cubic Laves phase ZrIr2
functional: r2SCAN
total magnetic moment per atom: 0.00 μ_B/atom

KLa5H5S4 (space group R3m)
functional: r2SCAN
total magnetic moment per atom: 0.00 μ_B/atom

CaTaSbO6 (space group P312)
functional: r2SCAN
total magnetic moment per atom: 0.00 μ_B/atom

CoFe2Se4 (space group C2/m)
functional: r2SCAN
total magnetic moment per atom: 0.00 μ_B/atom

KSbO3 (space group R-3)
functional: rev-vdW-DF2
total magnetic moment per atom: 0.00 μ_B/atom

CaI2 (calcium iodide) (space group R-3m)
functional: r2SCAN+rVV10
total magnetic moment per atom: 0.00 μ_B/atom

PdAsTe (space group P213)
functional: PBE
total magnetic moment per atom: 0.00 μ_B/atom

CaGa2O4 (calcium gallate) (space group Fd-3m)
functional: r2SCAN
total magnetic moment per atom: 0.00 μ_B/atom

Ce3Ta2Si3 (space group P63/mcm)
functional: PBE
total magnetic moment per atom: 0.12 μ_B/atom

Ge9As (space group P3m1)
functional: r2SCAN+rVV10
total magnetic moment per atom: 0.00 μ_B/atom

Fe2AlB2 (space group Cmmm)
functional: r2SCAN
total magnetic moment per atom: 0.60 μ_B/atom
lab value: saturation moment per atom 0.5 μB (orthorhombic AlFe2B2 type, powder, SQUID magnetometry)

Tl2ZnTe2 (space group P-4m2)
functional: HSE06+D3
total magnetic moment per atom: 0.00 μ_B/atom

Li3Te2 (space group P4/nmm)
functional: r2SCAN
total magnetic moment per atom: 0.00 μ_B/atom

LiGaO2 (space group Fd-3m)
functional: r2SCAN
total magnetic moment per atom: 0.00 μ_B/atom

TbNi2As2 (space group P4/nmm)
functional: r2SCAN
remark: 4f moments left out
total magnetic moment per atom: 0.00 μ_B/atom

ThGeTe (space group I4/mmm)
functional: r2SCAN+rVV10
total magnetic moment per atom: 0.00 μ_B/atom

BeGa2Br4 (space group P212121)
functional: r2SCAN+rVV10
total magnetic moment per atom: 0.00 μ_B/atom

GaBr (space group Fm-3m)
functional: r2SCAN+rVV10
total magnetic moment per atom: 0.00 μ_B/atom

thortveitite-type indium germanate
functional: r2SCAN
total magnetic moment per atom: 0.00 μ_B/atom

Ca2PCl (space group C2/c)
functional: r2SCAN+rVV10
total magnetic moment per atom: 0.00 μ_B/atom

Sr3BeO3Te (space group P63/mmc)
functional: r2SCAN
total magnetic moment per atom: 0.00 μ_B/atom

Tl2O (thallium(I) oxide) (space group R-3m)
functional: rev-vdW-DF2
total magnetic moment per atom: 0.00 μ_B/atom

body-centered tetragonal zinc oxide
functional: r2SCAN
total magnetic moment per atom: 0.00 μ_B/atom
lab value: ZnO (P63mc): saturation moment per atom 0.0045 μB (298 K, defect-induced magnetism, 480 nm thick film, maximum versus thickness; bulk is diamagnetic, SQUID magnetometry)

KCa2CuCl6 (space group R3)
functional: rev-vdW-DF2
total magnetic moment per atom: 0.00 μ_B/atom

Sm2Hf2O7 (space group Fd-3m)
functional: r2SCAN
remark: 4f moments left out
total magnetic moment per atom: 0.00 μ_B/atom

LiBa2YSi2 (space group P-4m2)
functional: r2SCAN+rVV10
total magnetic moment per atom: 0.00 μ_B/atom

Sr2SiSe4 (space group P21)
functional: r2SCAN+rVV10
total magnetic moment per atom: 0.00 μ_B/atom

TmRhS3 (space group R-3)
functional: r2SCAN
remark: 4f moments left out
total magnetic moment per atom: 0.00 μ_B/atom

BaLaGe (space group Pnma)
functional: r2SCAN
total magnetic moment per atom: 0.30 μ_B/atom

pyrochlore-type PTO
functional: r2SCAN+rVV10
total magnetic moment per atom: 0.00 μ_B/atom

GaTi4VO12 (space group Cmm2)
functional: r2SCAN+rVV10
total magnetic moment per atom: 0.00 μ_B/atom

Na3ScBr6 (space group P-31c)
functional: HSE06
total magnetic moment per atom: 0.00 μ_B/atom